Calculated properties

Calculations on KLiGeAs2 in I-4m2, #119 with HSE06 yield a computed band gap of 0.30 eV.
Calculations on farringtonite tribasic magnesium phosphate in P21/c, #14 with HSE06 yield a computed band gap of 7.13 eV.
With G0W0 with spin-orbit coupling, we obtain for NaLiSrZnAs2 in P3m1, #156 a computed band gap of 0.77 eV.
Calculations on AgPHSF in P21/c with r2SCAN yield a computed band gap of 2.62 eV.
With HSE06, we obtain for lithium gallium oxide in P-3m1, #164 a computed band gap of 3.00 eV. In experiments on LiGaO2 (Pna21), the band gap is 5.6 eV (powder, optical band gap).
Calculations on Li2O in Fm-3m with HSEsol yield a computed band gap of 6.58 eV. When Li2O (Fm-3m) is measured, the band gap is 8.0 eV.
With r2SCAN+rVV10, we obtain for Th2BCl2 in R-3m a computed band gap of 0.00 eV.
Calculations on CuVS3 in Pnma, #62 with r2SCANh yield a computed band gap of 0.72 eV.
With r2SCANh, we obtain for trirutile-type magnesium bismuthate a computed band gap of 0.97 eV. Experiment gives it a band gap of 1.8 eV (approximate, n-type conducting).
Calculations on RbC9 in P63/mmc, #194 with r2SCAN yield a computed band gap of 0.00 eV.
With HSE06, we obtain for Zr7W16SbO64 in R3, #146 a computed band gap of 3.25 eV.
With HSE06 with spin-orbit coupling, we obtain for Li3AlSb2 in Cmce a computed band gap of 1.15 eV.